When tetragonal Ge2SiSnTe8 (P-4) is calculated with HSE06, the calculated band gap is 0.66 eV.
When BaScGeF (P4/nmm) (+2% biaxial strain in the (110) plane) is calculated with r2SCAN (remark: without LO-TO splitting), the highest optical phonon frequency at Γ is 256 cm^-1.
We ran PET-OMAD-S (machine-learned potential) on hexagonal CHfTi2 (P63/mmc) and found that its elastic stiffness constant C44 is 37.06 GPa, its Poisson's ratio (Hill) is 0.292, its longitudinal wave velocity of the polycrystalline aggregate is 5.015 km s⁻¹, its S-wave velocity of the polycrystalline material is 2.720 km s⁻¹ and its Θ_D (elastic) is 366.3 K.
We ran PBEsol on AgCuPS4 (I-4) and found that its atomic volume is 20.8 Å³ per atom.
When trigonal Cd2Mg2SeTe3 (P3m1) (+1.5% shear, axes [1-100] and [11-20]) is calculated with PBEsol, the strain energy is 0.285 meV/atom and the shear stress is 0.191 GPa.
We ran optB86b-vdW on Ba2Ni2SnSbGe4 (Amm2) (remark: doubtful: it includes the strain energy of another functional's geometry) and found that its enthalpy of formation is -0.52 eV per atom.
We ran HSE06 on tetragonal AlB4N5 (I-4) (at 4 gigapascals) and found that its calculated E_g^dir is 6.171 eV.
We ran r2SCAN on Ag2CdGeSeTe3 (Cm) (+2% uniaxial strain along [100], other dimensions held) and found that its frequency of the lowest Γ-point optical mode (negative values denote imaginary frequencies) is 28.70 cm^-1.
We ran rVV10 on hexagonal HgS2Sn (P63mc) and found that its enthalpy of formation is -0.29 eV per atom.
When tetragonal AlBN2 (P-4m2) (at 10 gigapascals) is calculated with B1WC, the calculated band gap is 4.32 eV.
When orthorhombic Cs3NbO4 (Imm2) is calculated with PBEsol, the atomic volume is 25.5 Å³ per atom.
When orthorhombic CSi7 (Amm2) (-1% (010) biaxial strain) is calculated with MS0, the DOS near E_F (about ±0.2 eV) is 0.051 states/eV per atom.
When Ni2AuZn3 (P4/mmm) is calculated with PBEsol, the atomic volume is 12.8 Å³ per atom.
We ran HSE06 on rhombohedral F6NaRb2Tl (R-3) and found that its calculated E_g^dir is 5.676 eV.
We ran LDA on tetragonal AgI4LiNa2 (I-42m) (remark: doubtful: it includes the strain energy of another functional's geometry) and found that its enthalpy of formation is -1.16 eV per atom.
We ran QSGW on trigonal elemental selenium (+2.25% shear, axes [0001] and [1-100]) and found that its calculated E_g^dir is 2.063 eV. In experiments on unstrained Se (P3221), the smallest direct gap is 1.95 eV (at an unstated temperature).